| Compound | Symmetry | Case | Theory | Remark | Volume [Å³ per atom] | measured |
|---|---|---|---|---|---|---|
| LaPtSi | I4_1md, No. 109 | - | HSE12 | - | 22.1 | - |
| Ga2BAs3 | I-4m2, No. 119 | -1.5% biaxial strain in the (001) plane | PBEsol+D3(BJ) | - | 18.8 | - |
| In2GaAlP4 | R3m, No. 160 | - | PET-OMAD-S+D3(BJ) (machine-learned potential) | - | 22.2 | - |
| CsRbCd2P2 | P4mm, No. 99 | +0.8% biaxial strain in the (001) plane | PET-MAD-S 1.6+D3(BJ) (machine-learned potential) | - | 28.2 | - |
| Zr3Zn2In | P4/mmm, No. 123 | - | PET-OMAD-S (machine-learned potential) | - | 18.9 | - |
| ScAl4P5 | I-4 | - | r²SCAN | - | 21.6 | - |
| GaAl2BAs4 | P3m1 | - | r2SCAN-L | - | 20.7 | - |
| Cu4Zr2Se5S | Cm | - | GGA-PBEsol | - | 19.7 | - |
| Nb3W3Ge2Si | P-62m, No. 189 | - | MACE-MPA-0 (machine-learned potential) | - | 15.9 | - |
| SrSiO3 | R-3 | - | GGA-PBEsol | - | 11.6 | SrSiO3 (C2/c): volume 14.92 Å³/atom (293 K, diffraction) |
| ZrTa2Nb2 | C2/m | - | r2SCAN+SOC | - | 18.9 | - |
| MgCd2ZnO4 | Cm, No. 8 | - | PBEsol+D3(BJ) | - | 13.6 | - |
| B4PAsSb2 | Amm2 | - | r²SCAN | - | 15.2 | - |
| CaSi2 | P4332 | - | r²SCAN | - | 21.4 | CaSi2 (P-3m1): volume 22.25 Å³/atom (diffraction) |
| CoIrGe2 | Pmn2_1, No. 31 | -2% uniaxial strain along [010] | HSE | doubtful: it relaxed to a cell whose proportions differ from the given one's by over 8% | 13.9 | - |
| La2Ir3Ge | R-3m, No. 166 | - | PET-OMat-S (machine-learned potential) | - | 19.3 | - |